Simulation summary

In4Al2NAs5 (P3m1), at 4.5 GPa by r2SCAN meta-GGA → volume 22.9 Å³ per atom
triclinic AlGa4NP4 (P1) by PET-OMAD-S (machine-learned potential) → volume 17.9 Å³ per atom
cubic Cs2PoI6 (Fm-3m), +1.5% biaxial strain parallel to (110) by GGA-PBEsol → volume 45.6 Å³ per atom [lab value: unstrained Cs2PoI6 (Fm-3m): volume 45.52 Å³/atom (diffraction)]
Hf2ZrO (Cc) by MACE-MPA-0 (machine-learned potential) → volume 17.5 Å³ per atom
Mg4NiPd2Ag (R-3m) by PET-OMat-S (machine-learned potential) → volume 16.2 Å³ per atom
NiGe (P213), -2% uniaxial strain along [111] by GGA-PBEsol → volume 12.6 Å³ per atom [lab value: unstrained NiGe (Pnma): volume 13.40 Å³/atom (diffraction)]
rhombohedral NaRhF6 (R-3), -0.5% biaxial strain parallel to (0001) by GGA-PBEsol (remark: doubtful: the cell may not be fully relaxed) → volume 14.6 Å³ per atom
monoclinic YLuCu2Te4 (P2/m) by AM05 → volume 26.6 Å³ per atom